Computed values

When rhombohedral Sn2Ni2ZrSc (R3m) is calculated with r2SCAN, the B_0 is 116 GPa. When Zr3Si (P42/n) is calculated with r2SCAN, the B_0 is 117 GPa. When trigonal Au2Ag7 (P-31m) is calculated with r2SCAN, the B_0 is 114 GPa. When Pd2Sb3Te (P-3m1) is calculated with r2SCAN+rVV10, the B_0 is 59 GPa. We ran r2SCAN on hexagonal Ga3Cu2Th (P6/mmm) and found that its B_0 is 115 GPa. We ran r2SCAN+rVV10 on Ca2P2Se6 (P21/c) and found that its B_0 is 37 GPa. When orthorhombic InAg3Sr4 (Pmm2) is calculated with r2SCAN, the B_0 is 29 GPa. When hexagonal AlGaHf4C2 (P-6m2) is calculated with r2SCAN, the B_0 is 147 GPa. When orthorhombic GaY3O (Cmcm) is calculated with r2SCAN+rVV10, the B_0 is 88 GPa. We ran r2SCAN on hexagonal Zr5Sb3As (P6_3/mcm) and found that its B_0 is 118 GPa. We ran r2SCAN on orthorhombic Al2Pt3Y (Imma) and found that its B_0 is 156 GPa. We ran r2SCAN+U on β′-molybdic oxide (P2_1/c) and found that its B_0 is 35 GPa. When cubic potassium trifluorozincate is calculated with r2SCAN, the B_0 is 85 GPa. Experimentally, it has a bulk modulus of 77.6 GPa (from measured elastic constants). When cubic WHf7N8 (Fm-3m) is calculated with r2SCAN+rVV10, the B_0 is 297 GPa. When rhombohedral Zn7Ta6 (R-3m) is calculated with r2SCAN, the B_0 is 180 GPa. We ran r2SCAN on tetragonal Sn2AlNb5 (I4/mcm) and found that its B_0 is 165 GPa.